Simulation summary

PBEsol gives orthorhombic KLi₂F₃ (space group Immm) (-0.8% biaxial strain in the (010) plane) a mean atomic volume of 11.4 Å3/atom. CAM-B3LYP predicts that tetragonal Rb₂TeO₂F₄ (space group I4/m) has a mean atomic volume of 19.8 Å3/atom. HSE06 predicts that rhombohedral Al₆TeO₁₂ (space group R3̄) has a mean atomic volume of 9.0 Å3/atom. r2SCAN predicts that ErIrSi3 (space group I4mm) has a mean atomic volume of 17.0 Å3/atom. r2SCAN+rVV10 predicts that rhombohedral CoSnF₆ (space group R3̄) (remark: doubtful: it relaxed to a cell whose proportions differ from the given one's by over 8%) has a mean atomic volume of 12.7 Å3/atom. Experiment gives it a volume of 13.65 Å³/atom (diffraction). HSE06 predicts that orthorhombic In₂Ga₂AsBi₃ (space group Pmm2) has a mean atomic volume of 32.6 Å3/atom. BEEF-vdW gives ScAlN2 (space group R3m) a mean atomic volume of 12.7 Å3/atom. r2SCAN predicts that tetragonal PbS₂ (space group I4/mcm) (+2.4% uniaxial strain along [100]) has a mean atomic volume of 24.0 Å3/atom. rVV10 gives K3Ga3SeS2Te3 (space group P1) a mean atomic volume of 29.0 Å3/atom. GFN1-xTB (tight binding) predicts that Ga2PAs (space group P3m1) (+0.5% biaxial strain in the (0001) plane) has a mean atomic volume of 23.4 Å3/atom. r2SCAN gives hexagonal Mg₅CdO₆ (space group P6̄m2) a mean atomic volume of 11.9 Å3/atom. HSE06 gives tetragonal ScZrRu₂ (space group P4/mmm) a mean atomic volume of 16.7 Å3/atom. HSE06 predicts that rhombohedral AlB₆N₄P₃ (space group R3m) (+1.5% biaxial strain in the (0001) plane) has a mean atomic volume of 9.2 Å3/atom. PET-OMat-S (machine-learned potential) predicts that rhombohedral MgTe (space group R3m) (-0.5% biaxial strain in the (0001) plane) has a mean atomic volume of 34.3 Å3/atom. Experiment gives unstrained MgTe (P63mc) a volume of 33.00 Å³/atom (diffraction). vdW-DF-cx predicts that SrCa3S4 (space group Cmmm) has a mean atomic volume of 23.6 Å3/atom. PBEsol gives SiGe (space group P-3m1) (+1.5% biaxial strain in the (0001) plane) a mean atomic volume of 21.8 Å3/atom. HSEsol gives cubic Ti₃AlC (space group Pm3̄m) a mean atomic volume of 14.0 Å3/atom. r2SCAN gives orthorhombic LaRhC₂ (space group Amm2) a mean atomic volume of 15.1 Å3/atom. LDA gives monoclinic CdHgSTe (space group Cm) a mean atomic volume of 28.8 Å3/atom. PET-MAD-S 1.6 (machine-learned potential) gives tetragonal HfTiPd₂Cu₂Al₂ (space group P4̄m2) a mean atomic volume of 14.9 Å3/atom. r2SCAN predicts that cubic Ba₂ScSnO₆ (space group Fm3̄m) has a mean atomic volume of 14.4 Å3/atom. HSE06 predicts that α-cristobalite GeO₂ has a mean atomic volume of 15.6 Å3/atom. In experiments on GeO2 (P42/mnm), the volume is 9.23 Å³/atom (diffraction). PBEsol gives hexagonal Cu₅In (space group P6̄m2) a mean atomic volume of 13.3 Å3/atom. PBEsol gives orthorhombic CsRbAuAs (space group Ama2) a mean atomic volume of 33.6 Å3/atom.